We ran PBEsol on LiFeZr2O6 in Amm2 (remark: not the ground state) and found that its cell volume per atom is 13.8 Å^3/atom.

We ran RPBE on Pb₃ZrTi₂O₉ in Cmm2 (at a pressure of 7.5 GPa) and found that its cell volume per atom is 13.3 Å^3/atom.

We ran PBEsol on LaGe2TaO8 in I-4m2 and found that its cell volume per atom is 12.7 Å^3/atom.

When MgSnZn₂O₄ in C2/m (at a pressure of 4 GPa) is calculated with r2SCAN, the cell volume per atom is 11.4 Å^3/atom.

We ran PBEsol on Ni₂PtPd in C2/m (-2% (001) biaxial strain) and found that its cell volume per atom is 12.6 Å^3/atom.

We ran PET-OMAD-S (machine-learned potential) on cubic LaAlO3 in Pm-3m (at 2 GPa) and found that its cell volume per atom is 10.8 Å^3/atom. Measurements on LaAlO3 (Pm-3m) at ambient pressure find a volume of 11.11 Å³/atom (diffraction).

When Ru₆Rh₇Co in P3m1 (-1% (0001) biaxial strain) is calculated with PBE, the cell volume per atom is 13.5 Å^3/atom.

We ran PBEsol on YIn₄N₅ in I4/mmm and found that its cell volume per atom is 13.0 Å^3/atom.

When Zr2GeSiO8 in Pmmm is calculated with PET-OMAD-S (machine-learned potential), the cell volume per atom is 10.9 Å^3/atom.

When Ta₂Ru₂CN₃ in P3m1 is calculated with MACE-MPA-0 (machine-learned potential), the cell volume per atom is 11.4 Å^3/atom.

We ran PBE+D3(BJ) on HfTiS₄ in P-3m1 (+1.2% [0001] uniaxial strain) and found that its cell volume per atom is 20.1 Å^3/atom.

We ran rev-vdW-DF2 on Li₅PS₄Cl₂ in Amm2 (-1.5% [010] uniaxial strain) and found that its cell volume per atom is 18.4 Å^3/atom.

When ZrTi₃Si₄ in Pmmm is calculated with PBEsol, the cell volume per atom is 15.0 Å^3/atom.

When WMoSe₆ in P4/mmm is calculated with PET-OMAD-S (machine-learned potential), the cell volume per atom is 29.1 Å^3/atom.

When Ba2PbGeF12 in C2/m is calculated with BLYP, the cell volume per atom is 16.4 Å^3/atom.

When CSi₂ in P3m1 is calculated with PBEsol, the cell volume per atom is 12.7 Å^3/atom.

We ran PET-MAD-S 1.6 (machine-learned potential) on TiMo₂Co₂Si₃ in Cmcm (at a pressure of 6 GPa) and found that its cell volume per atom is 12.7 Å^3/atom.

When MnFe2 in C2/m (+2.4% uniaxial strain along [001]) is calculated with MACE-MPA-0 (machine-learned potential), the cell volume per atom is 10.8 Å^3/atom.

When scheelite SrWO4 in I41/a (+3.6% uniaxial strain along [001]) is calculated with PBEsol, the cell volume per atom is 14.8 Å^3/atom.

When beryllium in P6₃/mmc (-1.6% (0001) biaxial strain) is calculated with PET-MAD-S 1.6 (machine-learned potential), the cell volume per atom is 7.7 Å^3/atom. In the lab, unstrained Be (P63/mmc) shows a volume of 8.11 Å³/atom (diffraction).

When MoHf2C3 in P63mc is calculated with PBEsol, the cell volume per atom is 14.3 Å^3/atom.

We ran PBEsol on Pb₂SnTiO₆ in P2₁/c and found that its cell volume per atom is 12.7 Å^3/atom.

We ran CHGNet 0.3.0 (machine-learned potential) on LaPd2Ga3 in P6/mmm and found that its cell volume per atom is 18.9 Å^3/atom. Experiment gives it a volume of 18.29 Å³/atom (diffraction).

When alpha-quartz silicon dioxide in P3₂21 is calculated with non-SCC DFTB (tight binding), the cell volume per atom is 12.3 Å^3/atom. As measured, it has a volume of 12.56 Å³/atom (298 K, diffraction).

We ran vdW-DF-C09 on GaAl2InN4 in Pmm2 and found that its cell volume per atom is 12.6 Å^3/atom.

We ran r2SCAN on In3Al3N4P2 in P3m1 and found that its cell volume per atom is 16.1 Å^3/atom.

When C₅Si₇ in Cm is calculated with PBE, the cell volume per atom is 12.9 Å^3/atom.

We ran PBE on chalcopyrite copper aluminium diselenide and found that its cell volume per atom is 22.2 Å^3/atom. Measurements on CuAlSe2 (I-42d) find a volume of 21.54 Å³/atom (diffraction).

When manganese aluminum boride MAB phase in Cmmm is calculated with MACE-MPA-0 (machine-learned potential), the cell volume per atom is 9.0 Å^3/atom. Experiment gives it a volume of 9.35 Å³/atom (diffraction).

We ran PBEsol on FeCl3 in Pm-3m and found that its cell volume per atom is 25.7 Å^3/atom. As measured, FeCl3 (R-3) has a volume of 23.12 Å³/atom (diffraction).

We ran rev-vdW-DF2 on TaWSe₂Te₂ in P-6m2 and found that its cell volume per atom is 23.7 Å^3/atom.

When WReS4 in P-6m2 is calculated with rev-vdW-DF2, the cell volume per atom is 17.8 Å^3/atom.